First-principles data

Formula; Method; Formation energy per atom [eV per atom]; measured
inverse spinel ferrosoferric oxide; PBEsol; -1.3; formation enthalpy = -1120 kJ/mol (298 K, thermochemical tables)